First-principles data

LaZn2 (P6/mmm)
functional: r2SCAN meta-GGA
density: 6.53 g/cc
atomization energy per atom: 2.66 eV atom⁻¹
D(EF): 0.916 per eV per atom

ScSbO4 (Cmmm), (100) surface
functional: r2SCAN meta-GGA
valence band maximum below the vacuum level: 7.7 eV

HfMn3Co4 (P4/mmm)
functional: phonons alone in PBEsol, with the spins held in order, at 300 K
phonon contribution to the electrical resistivity at 300 K: 14.46 uOhm cm
electronic mean free path ℓ (300 K, phonon scattering only): 25.3 nm

BaGaO3 (P63/mmc), no spin
functional: r2SCAN meta-GGA
density: 6.31 g/cc
atomization energy per atom: 4.80 eV atom⁻¹
D(EF): 1.097 per eV per atom

VZn2 (P63/mmc)
functional: r2SCAN meta-GGA
largest local moment: 2.10 Bohr magnetons
saturation magnetisation μ_0M_s: 0.00 T
absolute DOS spin polarization at EF: 0.00 %
energy of the lowest non-ferromagnetic order relative to the ferromagnetic state: -232 meV per magnetic atom

CTa (P6_3/mmc, No. 194)
functional: r2SCAN+rVV10, from the Fermi surface
direction-averaged plasma frequency: 3.81 eV
measured: CTa (Fm-3m): plasma energy 7.9 eV (fit to optical phase data)

ZnIn2NF5 (Pmn21)
functional: r2SCAN+rVV10, averaged at 300 K
⟨mh*⟩: 3.64 m₀

AsGa
functional: MPB, on r2SCAN with the gap of HSE06
smallest distance between the centers of two waveguides for 1550 nm light: 1083 nm